First-principles data

Task: estimate the PBE result for CNbTa in P3m1, #156.
Answer: average volume per atom 14.1 Å3/atom

Task: estimate the PBE result for GeO6Si2 in C222, #21 (under uniaxial strain of +0.8% in the [100] direction).
Answer: elastic strain energy 0.305 meV per atom and uniaxial tensile stress (negative in compression) 0.967 GPa

Task: estimate the PBEsol result for Ge2Se2SnTe in P-3m1, #164.
Answer: a-axis lattice constant 4.104 Å, c-axis lattice parameter 10.06 Å, density 6.216 g/cc and mean nearest-neighbor separation 2.861 Å

Task: estimate the HSE06@PBE result for AlGaN2 in R3m, #160 (+3% biaxial strain parallel to (0001)).
Answer: calculated Eg (direct) 3.347 eV

Task: estimate the PET-OMat-S (machine-learned potential) result for Co3Mn in Pm-3m, #221.
Answer: bulk modulus 111 GPa

Q: What does RPBE give for GeSi3O8 in Cmmm?
A: The average volume per atom is 8.7 Å3/atom.

Q: What does PBE+D3(BJ) give for Hf2SSe3 in P3m1, #156?
A: The average volume per atom is 23.5 Å3/atom.

Q: What does PBEsol give for CMoSnTi in Pmm2, #25?
A: The density is 6.600 g/cc, the mean nearest-neighbor separation is 2.197 Å, the a-axis lattice constant is 3.009 Å, the lattice constant b is 3.089 Å, the c-axis lattice parameter is 7.431 Å and the ⟨dNN⟩ (Ti site, 4-fold coordination) is 2.743 Å.

Q: What does GW (G₀W₀@PBEsol) give for ferruccite (NaBF4) in Cmcm?
A: The calculated Eg (direct) is 12.88 eV.

Q: What does PBEsol give for In6LaLi in P4/mmm, #123 (uniaxially strained by +3% along [110], zero transverse strain) (remark: doubtful: the k-mesh, or the interpolation on it, may be too coarse)?
A: The elastic strain energy is 3.961 meV per atom and the uniaxial tensile stress (negative in compression) is 1.889 GPa.

Q: What does PBE+U give for F6GaMnNa in P-31c, #163?
A: The average volume per atom is 12.8 Å3/atom.

Task: estimate the PBEsol result for Cd8Ir3Ni3 in C2/m, #12.
Answer: DOS near EF (about ±0.4 eV) 0.763 states/eV per atom

Task: estimate the PBEsol result for HgS5Zn4 in R3m, #160 (under uniaxial strain of +0.5% in the [1-100] direction).
Answer: calculated bandgap energy 0.85 eV

Q: What does HSE06@PBE give for AlGa3O6 in Cm, #8 (shear strain of +4.5% between the [100] and [010] directions)?
A: The calculated bandgap energy is 4.12 eV.
Experiment gives Al0.5Ga1.5O3 (alloy, monoclinic beta, C2/m) a band gap of 5.15 eV (film, XPS energy loss onset).

Task: estimate the PBE+D3(BJ) result for GaInSe2Te in R3m, #160 (under an applied pressure of 1 GPa).
Answer: calculated bandgap energy 0.00 eV

Q: What does SCAN give for Ba2FeNbO6 in P4/mmm, #123 (initial space group Amm2) (remark: doubtful: it includes the strain energy of another functional's geometry)?
A: The E_form is -2.90 eV atom⁻¹.

Task: estimate the PBE result for a sheet of GeSSe (remark: without LO-TO splitting).
Answer: top zone-centre optical mode 357 cm⁻¹

Task: estimate the PBE result for AlCoCu in F-43m, #216 ((111)-plane biaxial strain: +1.5%, cell clamped out of plane).
Answer: mean nearest-neighbor separation 2.422 Å, minimum first-shell coordination distance d_min of Cu 2.420 Å and d_max from Cu to its first coordination shell 2.428 Å

Q: What does PBEsol give for Si4Ti3Zr in Cmc21, #36?
A: The E_form is -0.87 eV atom⁻¹.

Q: What does PET-OMAD-S (machine-learned potential) give for AlBi4Ga3 in P-43m, #215?
A: The G_VRH is 17.36 GPa, the Young's modulus (Voigt–Reuss–Hill average) is 45.47 GPa, the second-order elastic constant C11 is 54.30 GPa, the second-order elastic constant C12 is 32.49 GPa and the second-order elastic constant C44 is 23.71 GPa.

Q: What does PBE give for fcc Rh?
A: The second-order elastic constant C44 is 185.9 GPa, the isotropic Poisson ratio (VRH) is 0.251, the aggregate compressional wave velocity VP is 6.173 km/s, the transverse sound velocity vt of the polycrystalline aggregate is 3.562 km/s and the Debye temperature from elastic wave velocities is 487.9 K.
Measurements on it find a C44 of 184 GPa (fcc, 300 K), a Poisson's ratio of 0.26 (polycrystal, 295 K), a longitudinal speed of sound of 6190 m/s, a transverse speed of sound of 3470 m/s and a Debye temperature of 480 K (0 K).

Q: What does LDA give for Cd3Na2Te4 in P-43m, #215 (with the lattice vectors of Na2Mg3Te4) (remark: without LO-TO splitting)?
A: The top zone-centre optical mode is 235 cm⁻¹.

Task: estimate the PET-OMat-S (machine-learned potential) result for Ge3Mo10Si3 in Fmm2, #42 (under uniaxial strain of -1.2% in the [100] direction).
Answer: elastic strain energy 2.516 meV per atom and uniaxial tensile stress (negative in compression) -4.245 GPa

Q: What does r2SCAN give for Al9NbZr2 in C2/m, #12?
A: The E_form is -0.49 eV atom⁻¹.

Task: estimate the HSE06@PBE result for Cs2CdSe2O6 in R-3m (+0.75% biaxial strain in the (10-10) plane).
Answer: calculated bandgap energy 5.56 eV

Task: estimate the SevenNet-0 (machine-learned potential) result for Cd3ZnSe2Te2 in P3m1 (-3% uniaxial strain along [0001]).
Answer: lowest optical-branch frequency at the BZ center (negative for an imaginary mode) 22.97 cm⁻¹

Task: estimate the PBEsol result for LuAl3C3 in P63/mmc.
Answer: E_form -0.36 eV atom⁻¹

Q: What does SevenNet-0 (machine-learned potential) give for HfN2W in P-6m2, #187?
A: The G_VRH is 73.22 GPa, the Young's modulus (Voigt–Reuss–Hill average) is 202.4 GPa, the second-order elastic constant C11 is 411.4 GPa, the second-order elastic constant C12 is 263.1 GPa, the second-order elastic constant C13 is 192.8 GPa and the second-order elastic constant C33 is 453.6 GPa.

Task: estimate the PBEsol result for Cd3Cu2P10 in R3m, #160.
Answer: average volume per atom 18.9 Å3/atom

Task: estimate the PET-OMat-S (machine-learned potential) result for FeS in I-4m2, #119.
Answer: average volume per atom 16.2 Å3/atom
In the lab, FeS (P-62c) shows a volume of 15.11 Å³/atom (diffraction).

Q: What does PBEsol give for Ag2GePbS4 in Ama2, #40?
A: The E_form is -0.19 eV atom⁻¹.
As measured, Ag2GePbS4 (phase not stated) has a formation enthalpy of -303.6 kJ/mol, or -0.3933 eV/atom (298 K, saturated solid solution based on the compound, extrapolated from 240-290 C, EMF).

Task: estimate the PBEsol result for Ba2O9SrTi3 in Cmmm, #65 (+1% biaxial strain parallel to (001)).
Answer: elastic strain energy 2.473 meV per atom and mean in-plane normal stress in the tension-positive convention 3.445 GPa